Calculated properties

formula, space group, case, functional, remark, top optical phonon [cm-1], measured
perovskite CdCsF3, -, -, PBE, without LO-TO splitting, 331, -
ordered Hg0.5Zn0.5Se0.5Te0.5, "Pmm2, no. 25", -, SevenNet-l3i5 (machine-learned potential), without LO-TO splitting, 175, -
AlHf4GeC2, "P-6m2, no. 187", -, PET-OMat-S (machine-learned potential), without LO-TO splitting, 585, -
Hf3WO8, "P2/m, no. 10", -, PET-OMat-S (machine-learned potential), without LO-TO splitting, 765, -
rutile GeO2, "P4_2/mnm, no. 136", -, PBEsol, without LO-TO splitting, 817, "highest zone-centre phonon = 873 cm⁻¹ (rutile-type, 300 K, micro-Raman spectroscopy)"
zinc-blende AlAs, "F-43m, no. 216", "+1.5% [111] uniaxial strain, lateral dimensions fixed", PBEsol, without LO-TO splitting, 349, "unstrained AlAs (zinc blende, F-43m): highest zone-centre phonon = 363 cm⁻¹ (Raman)"
NiMnPd2O4, "P2/m, no. 10", -, SevenNet-0 (machine-learned potential), without LO-TO splitting, 568, -
ordered W0.5Mo0.5SSe, "P-6m2, no. 187", uniaxial strain ∥ [1-100]: +2%, PET-OMat-S+D3(BJ) (machine-learned potential), without LO-TO splitting, 417, -
NaCl-type AgI, -, -, PBEsol, without LO-TO splitting, 67, "AgI (P63mc): highest zone-centre phonon = 112 cm⁻¹ (nanostructure, Raman scattering)"
WHfSi4, "Amm2, no. 38", -, PET-OMat-S (machine-learned potential), without LO-TO splitting, 399, -
antifluorite Na2S, Fm-3m, "+1.6% biaxial strain in the (001) plane, other dimensions held", PBE, without LO-TO splitting, 185, -
ordered Zr0.25Ti0.75O2, "P2, no. 3", under an applied pressure of 5 GPa, GFN1-xTB (tight binding), without LO-TO splitting, 727, -